| Formula | Space group | measured | Method | Result |
|---|---|---|---|---|
| SrCuO | P4/nmm | - | r²SCAN | formation energy -1.66 eV/atom |
| B2S3 | P1 | B2S3 (P21/c): volume 20.04 Å³/atom (diffraction) | r²SCAN | atomic volume 47.5 Å^3/atom |